First-principles data

At the rVV10 level, a two-dimensional (2D) nanosheet of trigonal BrPTi [P3m1] (thickness 1 layer) (remark: doubtful) shows an electron affinity of 4.36 eV.
At the DFT (PBEsol) level, the (110) face of rock-salt magnesium monoxide (4.5 Å thick) shows an electron affinity of 3.17 eV. In experiments on MgO (rocksalt, Fm-3m), the electron affinity is 0.85 eV (300 K).
According to PET-OMAD-S (machine-learned potential), neutral Ga$_{In}$ (site 1 of 2) in triclinic AlGaInSb$_3$ [P1] (24-atom cell, chemical potentials of the pure elements) has a formation energy of -0.07 eV.
At the LDA (VWN) level, Ca substituting for Sc (site 2 of 2) in Sc4InN5 [R-3m] (25% Ca) (remark: doubtful) shows a net spin moment of the cell of 0.000 μB and a largest spin moment on one atom of 0.000 μB.
At the DFT (PBEsol) level, the (100) face of tetragonal O$_4$TiV [I$\bar{4}$m2] (7.5 Å thick) shows a magnetic moment of 0.14 μB/atom.
According to revTPSS, hexagonal TaTe$_4$W [P$\bar{6}$m2] (remark: doubtful: it includes the strain energy of another functional's geometry) has a formation energy of -0.21 eV/atom.
At the DFT (PBE) level, the (001) surface of ZrRuP [Pnma] (14.6 Å film) shows a density of states within about 0.2 eV of the Fermi level of 0.747 states/eV per atom.
At the DFT (PBEsol) level, O$_{N}$ in monoclinic CNTi$_2$ [C2/m] (x_O = 12.5%) shows a density of states within about 0.4 eV of the Fermi level of 0.323 states/eV per atom.
According to HSE06@PBE, the (001) surface of MgF2 [Pa-3] (4.9 Å film) has a calculated band gap of 8.07 eV. Measurements on bulk MgF2 (P42/mnm) find a band gap of 12.4 eV (reflectance).
According to DFT-LDA, monoclinic As$_4$Br$_3$ClS$_2$Se$_2$ [Pm] (remark: doubtful: it includes the strain energy of another functional's geometry) has a formation energy of -0.49 eV/atom.
At the r²SCAN+D4 level, the (001) surface of rock-salt InN [Fm-3m] (4.7 Å film) (remark: doubtful: it includes the strain energy of another functional's geometry) shows a surface energy of 1.17 J/m2.
At the DFT (PBE) level, neutral H$_{i}$ in rutile vanadium(IV) oxide (periodic cell with 24 atoms) shows a largest shift of a host atom of 0.210 Å.
According to SevenNet-l3i5 (machine-learned potential), In$_{Zn}$ in monoclinic Mg$_3$O$_4$Zn [C2/m] (substituted fraction x = 1/4) has a substitution energy of 2.03 eV.
At the DFT (r2SCAN) level, Sb$_{V}$ in a sheet of VSe$_2$ (vanadium(IV) selenide) (+1.6% in-plane biaxial strain, 1 in 12 substituted) (remark: not the ground state; doubtful: it includes the strain energy of another functional's geometry) shows a substitution energy of 2.84 eV.
At the SevenNet-l3i5 (machine-learned potential) level, MgFeB4 [P6/mmm] shows a volume of 8.1 Å³/atom.
At the DFT-LDA level, trigonal Ge$_5$Si$_3$ [P3m1] shows a calculated gap between filled and empty levels of 0.121 eV.
According to DFT (PBEsol), Si substituting for B (site 3 of 3) in AlBP2 [P3m1] (1 in 9) has a calculated gap between filled and empty levels of 0.000 eV.
According to DFT (PBEsol), a two-dimensional (2D) nanosheet of HfSe$_4$Sn has a lattice constant a of 3.698 Å, a lattice constant b of 6.655 Å, a mean distance to the nearest neighbour of 2.672 Å, a height between the outermost atoms of 3.178 Å and a mean distance from Hf to its 6 nearest neighbours of 2.665 Å.
According to DFT (PBEsol), orthorhombic Ba$_4$O$_{10}$PtTi$_2$ [Cmce] has a lattice constant a of 5.743 Å, a lattice constant b of 13.27 Å and a lattice constant c of 13.04 Å. Measurements on it find a = 5.77, b = 13.33, c = 13.09 Å (on the paper's own axes).
According to DFT (PBEsol), tetragonal Ba$_2$NbO$_6$Sn [P4/mmm] (remark: doubtful) has a density of states within about 0.4 eV of the Fermi level of 0.208 states/eV per atom.
At the DFT (r2SCAN) level, the (11$\bar{2}$0) face of hexagonal Al$_2$CO (aluminium monoxycarbide) [P$\bar{6}$m2] (10.4 Å thick) shows an electron affinity of 2.65 eV.
According to PET-MAD-S 1.6 (machine-learned potential), the (001) surface of Ti6GaAl5 [C2/m] (17.8 Å film) has a surface energy of 1.91 J/m2.
According to MACE-MPA-0 (machine-learned potential), tetragonal IrO$_4$Ru [P$\bar{4}$2$_1$m] has a bulk modulus of 247 GPa.
According to DFT (r2SCAN), the (001) face of MnP-type nickel monosilicide (11.2 Å thick) (remark: doubtful: it includes the strain energy of another functional's geometry) has a surface energy of 2.04 J/m2.
At the PW91 level, the (100) surface of Na4PdPtAs4 [C2/m] (20.4 Å film) shows a density of states within about 0.2 eV of the Fermi level of 0.120 states/eV per atom.
At the PET-MAD-S 1.6 (machine-learned potential) level, NbTaSi2 [Amm2] (remark: doubtful: it relaxed to a cell whose proportions differ from the given one's by over 8%) shows a volume of 16.0 Å³/atom.
According to DFT (PBE), Y9Sc2InN12 [C2/m] has a lattice constant a of 5.924 Å, a lattice constant b of 10.26 Å and a lattice constant c of 11.28 Å.
According to DFT (PBEsol), a film, in (001) orientation, of TaC (tantalum(IV) carbide) (approximately 13 Å thick, with Nb on the outermost Ta sites) has a work function of 3.70 eV.
At the DFT (PBEsol) level, the (111) face of cubic Ag$_3$Zn [Pm$\bar{3}$m] (9.2 Å thick) shows a density of states within about 0.2 eV of the Fermi level of 0.424 states/eV per atom.
According to PBE+D3(BJ), alpha-SnO [P4/nmm] has a lattice constant a of 3.838 Å and a lattice constant c of 4.747 Å. In the lab, it shows a = 3.802, c = 4.836 Å (tetragonal).
At the DFT (PBEsol) level, the (100) face of monoclinic MnSi$_4$Ta [C2/m] (11.7 Å thick) (remark: doubtful: it includes the strain energy of another functional's geometry) shows a surface energy of 1.81 J/m2.
According to DFT-LDA, a two-dimensional (2D) nanosheet of monoclinic HfSe$_4$Zr [C2/m] (4-layer) has an ionization potential of 5.66 eV.